When CuHgTaTe4 (I-4) is calculated with r²SCAN+rVV10, the volume is 31.8 Å³ per atom. We ran DFT-r2SCAN on triclinic Sr₄Ga₅Al₃O₁₆ (P1) and found that its volume is 14.2 Å³ per atom. When orthorhombic NaBaFeH₇ (C222₁) is calculated with DFT-r2SCAN, the volume is 11.4 Å³ per atom. We ran r²SCAN+rVV10 on tetragonal Li₂B₄O₇ (I4₁cd) and found that its volume is 8.7 Å³ per atom. In the lab, it shows a volume of 8.85 Å³/atom (diffraction). When Ti3CSb (Cmcm) is calculated with DFT-PBEsol, the volume is 14.9 Å³ per atom. When CrB-type VB (Cmcm) is calculated with DFT-PBE, the volume is 9.1 Å³ per atom. In experiments on it, the volume is 9.16 Å³/atom (295 K, diffraction). We ran r²SCAN+rVV10 on AlHf2SbTe2 (P-4m2) and found that its volume is 22.5 Å³ per atom. When tetragonal Li₂PtAu (I4/mmm) is calculated with r²SCAN+rVV10, the volume is 13.8 Å³ per atom.